First-principles data

[DFT (PBEsol)] Rb2AuCuSe2 (C2/m), +2% uniaxial strain along [100], other dimensions held (remark: without LO-TO splitting): maximum zone-center phonon frequency (no LO-TO splitting) = 311 1/cm
[r2SCAN meta-GGA] PtSr2Se (P4/mmm, no. 123) (remark: doubtful): mh* (harmonic average over directions) = 0.400 m_e
[DFT (PBEsol)] AlSiCN (P3m1, no. 156): formation energy from the elements = -0.85 eV atom⁻¹
[DFT-LDA] SnSi2CGe2 (I-4m2): formation energy from the elements = 0.42 eV atom⁻¹
[DFT-LDA] Sn7C3 (Imm2, no. 44): density of electronic states g(E) within roughly 0.2 eV on either side of the Fermi level = 0.244 states/eV per atom
[r2SCAN meta-GGA] Co6TiZr2Sc3 (Cmmm, no. 65), (001) in-plane biaxial strain of +1.2% (remark: doubtful): cell parameter a = 4.489 angstrom, b = 13.47 angstrom, lattice parameter c = 6.274 angstrom, theoretical density = 6.291 g/cm³, average nearest-neighbor distance ⟨dNN⟩ = 2.685 angstrom, shortest bond length from Ti to its first coordination sphere = 2.655 angstrom
[DFT (PBEsol)] β-TaNO (P2_1/c, no. 14), (010)-plane biaxial strain: +1.6%, cell clamped out of plane (remark: without LO-TO splitting): maximum zone-center phonon frequency (no LO-TO splitting) = 800 1/cm; vs measured: unstrained TaNO (P21/c): highest zone-centre phonon 835 cm⁻¹ (powder, Raman at ambient conditions)
[HSE06 hybrid DFT] Pd2CaGe2 (I4/mmm, no. 139): average volume per atom = 18.8 A^3/atom
[r2SCAN meta-GGA] wurtzite ZnSe, uniaxially strained by +1% along [11-20]: softest optical mode frequency at q = 0 (negative if unstable) = 54.51 1/cm, mean high-frequency relative permittivity = 6.302, zero-frequency electronic refractive index (directional average) = 2.510; vs measured: unstrained ZnSe (F-43m): electronic permittivity 6.2, refractive index 2.62 (average index, visible)
[DFT-LDA] Sn2GePb2 (R-3m, no. 166): formation energy from the elements = 0.15 eV atom⁻¹
[rSCAN] RbCd2BO3BrCl (R3): theoretical minimum vertical band gap = 3.719 eV
[r2SCAN meta-GGA] Li2AcAlSe3S (Cm): mean Al-site bond distance (CN = 4) = 2.350 angstrom